Simulation summary

Cd3Mg3S4Se2 (Cm, no. 8) by SevenNet-l3i5+D3(BJ) (machine-learned potential) => B0 74 GPa
B2HfTi (Pmc21, no. 26) by PET-MAD-S 1.6 (machine-learned potential) => B0 162 GPa
Al2B2P3Sb (Fmm2, no. 42) by PET-OMat-S (machine-learned potential) => mean atomic volume 17.7 Å^3/atom
SSeZn2 (P3m1, no. 156), +4.5% [11-20] uniaxial strain, lateral dimensions fixed by DFT-PBE => mean nearest-neighbour (NN) spacing 2.410 Å, minimum first-shell coordination distance d_min of S 2.378 Å, first-shell S bond distance (max.) 2.449 Å
Au2In6Sn (P-3m1), +2.4% biaxial strain in the (0001) plane, other dimensions held by DFT-PBEsol (remark: doubtful) => average DOS within approximately ±0.4 eV of the Fermi level 0.350 states/eV per atom, strain energy 10.76 meV/atom
WMoSe4 (P-6m2), +3% biaxial strain in the (0001) plane by PBE+D3(BJ) => a-axis lattice constant 3.375 Å, c lattice constant 12.60 Å, ρ 7.962 g/cm3, mean nearest-neighbour (NN) spacing 2.550 Å, minimum first-shell coordination distance d_min of W 2.553 Å, first-shell W bond distance (max.) 2.553 Å
Ga (Cmcm, no. 63) by DFT-PBEsol => mean atomic volume 18.2 Å^3/atom [observed: volume 18.68 Å³/atom (257 K, diffraction)]
As3Mo4P2W (Cm, no. 8), +1% equibiaxial strain in (010) by DFT-PBE => a-axis lattice constant 14.52 Å, unit cell dimension b 3.278 Å, c lattice constant 6.696 Å, ρ 8.954 g/cm3, mean nearest-neighbour (NN) spacing 2.496 Å, minimum first-shell coordination distance d_min of Mo 2.469 Å
Pb6S3Se2Te (P2/m, no. 10), ε_[100] = -1%, uniaxial by DFT-PBEsol => a-axis lattice constant 7.352 Å, unit cell dimension b 4.299 Å, c lattice constant 10.55 Å, ρ 8.092 g/cm3, mean nearest-neighbour (NN) spacing 3.003 Å, minimum first-shell coordination distance d_min of S 3.003 Å
Ga3InSe4 (Cm, no. 8), -1.6% equibiaxial strain in (100) by HSE06@PBE => calculated smallest direct gap 1.819 eV
HfO6Sr2Ti (P4/mmm, no. 123), +4.5% equibiaxial strain in (110) by DFT-PBEsol => electron effective mass m* 0.71 m_e
CdPbSe2 (P-6m2, no. 187) by r²SCAN+rVV10 => a-axis lattice constant 4.295 Å, c lattice constant 17.33 Å, ρ 5.730 g/cm3, mean nearest-neighbour (NN) spacing 2.700 Å